First-principles data

According to revTPSS, Cs2InSb in P21/m (+1% uniaxial strain along [010], other dimensions held) has a hole mass (harmonic mean over directions) of 1.295 m_e.
At the M06-HF level, La2Y3ScO9 in P3m1 shows a calculated smallest direct gap of 12.00 eV.
At the WC level, Sr2Co3Sb4 in P-4m2 (remark: doubtful) shows a net magnetic moment of 0.23 μB/atom.
According to BLYP, CsAgCdSe2 in I-4m2 has a volume of 33.0 Å³/atom.
At the GW (G0W0@HSE06) level, SrCu2SiSe4 in I222 shows an onset of strong absorption (10 per μm) of 3.165 eV, a reflectance at 589 nm of 21.43 %, a refractive index at 589 nm of 2.724, an extinction coefficient at 589 nm of 0.035, a refractive index at 193 nm of 2.567 and an extinction coefficient at 193 nm of 1.767.
At the DSH level, Cs3SF in Pm-3m (keeping the Rb3SF lattice) shows an extinction coefficient at 589 nm of 0.000.
According to PBEsol, CrNi3S4 in P-43m (remark: without LO-TO splitting) has a highest zone-center phonon frequency of 464 cm-1.
According to r2SCANh, CaAgBi in P63mc (at p = 2 GPa) has a volume of 25.6 Å³/atom.
At the rVV10 level, MnFe4Co2Ni in I4/mmm shows a lowest optical phonon at the zone centre (negative if imaginary) of 106.2 cm⁻¹.
According to LDA, Hf3TiO2 in C2/m has a density of states within about 0.4 eV of the Fermi level of 0.451 states/eV per atom.
At the PET-OMat-S (machine-learned potential) level, La4AlGa3O12 in P-1 shows a bulk modulus of 158 GPa.
In the lab, unstrained KTaO3 (Pm-3m) shows a band gap of 3.5 eV (powder, diffuse reflectance). According to HSE06, perovskite KTaO3 (ε_biax = -2% in the (110) plane) has a calculated band gap of 3.49 eV.